Simulation summary

ordered Ga0.5Al0.5As (Cm) was studied in DFT-PBEsol (remark: doubtful: it relaxed to a cell whose proportions differ from the given one's by over 8%), where its total energy with respect to the Cm-ordered phase equals -0.468 meV/atom.
Experiment gives unstrained BiB3O6 (C2) a volume of 11.13 Å³/atom (diffraction). Within DFT-PBE, alpha-BiBO ((100) biaxial strain, ε = +0.75%) is found to have a volume per atom of 13 Å^3/atom.